{"compound": "Ba₃TiO₅", "space_group": "I4/mcm, #140", "system": "at 4 GPa", "method": "GGA-PBEsol", "theoretical minimum direct band gap [eV]": 2.691}
{"compound": "Mg2Zn3S4Se", "space_group": "R3m", "system": "+4.5% biaxial strain in the (0001) plane", "method": "GGA-PBEsol", "theoretical energy gap [eV]": 1.59}
{"compound": "AlB2N3", "space_group": "P3m1", "method": "LDA", "theoretical energy gap [eV]": 3.48}
{"compound": "CaV2O6", "space_group": "C2/m", "system": "at 1.5 GPa", "method": "r²SCAN", "remark": "doubtful", "conduction-band effective mass [m₀]": 6.33}
{"compound": "TaWNb2P4", "space_group": "Amm2", "system": "on the lattice of TaWMo2P4", "method": "r²SCAN", "N(E) within ~0.2 eV of EF [states/eV per atom]": 0.280}
{"compound": "InLiO", "space_group": "P4/mmm", "method": "MACE-MPA-0 (machine-learned potential)", "K0 [GPa]": 72}
{"compound": "SiSn", "space_group": "P3m1", "method": "HSE06@PBE", "theoretical energy gap [eV]": 0.62}
{"compound": "chalcopyrite-type copper indium ditelluride", "method": "PBE+D3", "volume per atom [Å3/atom]": 30.5, "experiment": "volume = 29.33 Å³/atom (diffraction)"}
{"compound": "rorisite (CaFCl)", "space_group": "P4/nmm", "system": "+3.6% biaxial strain in the (100) plane, other dimensions held", "method": "GGA-PBE", "mean nearest-neighbor separation [Å]": 2.584, "shortest F–neighbor distance in the first coordination shell [Å]": 2.357, "maximum distance from F to its first-shell neighbors [Å]": 2.432}
{"compound": "CoFe₃", "space_group": "C2/m, #12", "method": "MEAM (force field)", "remark": "doubtful", "Debye temperature from elastic constants [K]": 385.7}
{"compound": "SnWO₅", "space_group": "Pm, #6", "method": "GGA-PBE", "remark": "doubtful: it includes the strain energy of another functional's geometry", "formation energy per atom [eV atom⁻¹]": -1.76}
{"compound": "V₂S₅ (vanadium(V) sulfide)", "space_group": "P2/m, #10", "system": "at 1.5 GPa", "method": "GGA-PBE", "magnetic moment [μB/atom]": 0.12}
{"compound": "CdZrO₃ (cadmium zirconate)", "space_group": "R3c, #161", "method": "GGA-PBEsol", "lattice parameter a [Å]": 5.552, "length of lattice vector c [Å]": 14.50, "ρ_calc [g/cm3]": 6.476, "mean nearest-neighbor separation [Å]": 2.090, "shortest Zr–neighbor distance in the first coordination shell [Å]": 2.056, "maximum distance from Zr to its first-shell neighbors [Å]": 2.160}
{"compound": "Co", "space_group": "Fm-3m", "system": "spins ferromagnetic", "method": "GGA-PBE", "lattice parameter a [Å]": 3.518, "ρ_calc [g/cm3]": 8.990, "mean nearest-neighbor separation [Å]": 2.488, "experiment": "Co (fcc, Fm-3m): a = 3.55 Å (298 K), density = 8.8 g/cm³ (298 K)"}
{"compound": "gamma-copper monobromide", "method": "revTPSS", "conduction-band effective mass [m₀]": 0.15, "experiment": "electron mass = 0.21 m_e (zinc blende)"}
{"compound": "HfW₂VO₈", "space_group": "P4̄m2, #115", "method": "optB88-vdW", "N(E) within ~0.4 eV of EF [states/eV per atom]": 0.426, "spin polarization ratio near the Fermi energy [%]": 10.37, "maximum local spin moment [μ_B]": 1.413}
{"compound": "GaP (gallium monophosphide)", "method": "B3PW91", "theoretical energy gap [eV]": 2.72, "experiment": "band gap = 2.24 eV (300 K)"}
{"compound": "Ga₅AlAs₆", "space_group": "Cm, #8", "method": "PET-OMat-S (machine-learned potential)", "K0 [GPa]": 60}
{"compound": "SrCdBiF", "space_group": "P4/nmm, #129", "system": "lattice fixed to that of SrCdSbF", "method": "HSE06@PBE", "theoretical energy gap [eV]": 1.27}
{"compound": "rock salt hafnium(III) nitride", "space_group": "Fm3̄m, #225", "method": "WC", "N(E) within ~0.2 eV of EF [states/eV per atom]": 0.313, "⟨vF⟩ [10⁵ m/s]": 10.70, "Hill-averaged shear modulus GH [GPa]": 170.3, "Young's modulus (Voigt–Reuss–Hill average) [GPa]": 426.3, "single-crystal elastic constant C11 [GPa]": 628.0, "single-crystal elastic constant C12 [GPa]": 115.3, "experiment": "shear modulus = 202 GPa (cubic), Young's modulus = 464 GPa (NaCl type), C11 = 679 GPa (295 K, neutron scattering), C12 = 119 GPa (rock salt)"}
{"compound": "Hf₃Ti₂Ge₃", "space_group": "P6₃/mcm, #193", "method": "PET-OMat-S (machine-learned potential)", "single-crystal elastic constant C44 [GPa]": 73.05}
{"compound": "RuPtPdNi", "space_group": "Pmmm, #47", "method": "PET-OMat-S (machine-learned potential)", "Hill-averaged shear modulus GH [GPa]": 88.62, "Young's modulus (Voigt–Reuss–Hill average) [GPa]": 234.2, "ν_VRH": 0.322, "aggregate compressional wave velocity VP [km s⁻¹]": 4.951, "aggregate shear-wave velocity VS [km s⁻¹]": 2.538, "Debye temperature from elastic constants [K]": 351.9}
{"compound": "rock salt zirconium(III) nitride", "space_group": "Fm3̄m, #225", "system": "(001)-plane biaxial strain: -1%", "method": "GGA-PBEsol", "theoretical energy gap [eV]": 0.00, "experiment": "unstrained ZrN (NaCl type, Fm-3m): band gap = 0 eV (a metal, no gap)"}
{"compound": "Ga4NAs3", "space_group": "Cmmm", "system": "at 4 GPa", "method": "MACE-MPA-0 (machine-learned potential)", "volume per atom [Å3/atom]": 16.3}
{"compound": "GeSi2O6", "space_group": "C222", "system": "+3% uniaxial strain along [001]", "method": "GGA-PBEsol", "volume per atom [Å3/atom]": 14.6}
{"compound": "SrAgBi", "space_group": "P6₃/mmc, #194", "method": "LDA", "volume per atom [Å3/atom]": 28.1, "experiment": "volume = 29.10 Å³/atom (diffraction)"}
{"compound": "AlH3", "space_group": "Pnnm", "system": "-4.5% biaxial strain in the (010) plane", "method": "LDA", "theoretical minimum direct band gap [eV]": 3.395, "experiment": "unstrained AlH3 (R-3c): optical gap = 3.72 eV (powder, UV-vis diffuse reflectance absorption edge)"}
{"compound": "TaCo₂Al", "space_group": "P4/mmm, #123", "method": "LDA", "remark": "doubtful: it includes the strain energy of another functional's geometry", "formation energy per atom [eV atom⁻¹]": -0.43}
{"compound": "B2 nickel monoaluminide", "space_group": "Pm3̄m, #221", "system": "-2% axial strain in the [111] direction", "method": "PET-OMAD-S (machine-learned potential)", "volume per atom [Å3/atom]": 11.6, "experiment": "unstrained NiAl (Pm-3m): volume = 11.96 Å³/atom (diffraction)"}
{"compound": "ScInGa2O6", "space_group": "P-3m1", "method": "GGA-PBE", "conduction-band effective mass [m₀]": 0.31}
{"compound": "ordered W₀.₅Mo₀.₅Te₂", "system": "ultrathin sheet", "method": "r²SCAN", "lattice parameter a [Å]": 3.499, "lattice constant b [Å]": 6.322, "mean nearest-neighbor separation [Å]": 2.743, "thickness excluding van der Waals radii [Å]": 4.123}
{"compound": "AlN (aluminium nitride)", "space_group": "Pa3̄, #205", "method": "r2SCAN+rVV10", "remark": "doubtful: it includes the strain energy of another functional's geometry", "energy relative to wurtzite [meV per atom]": 455.6}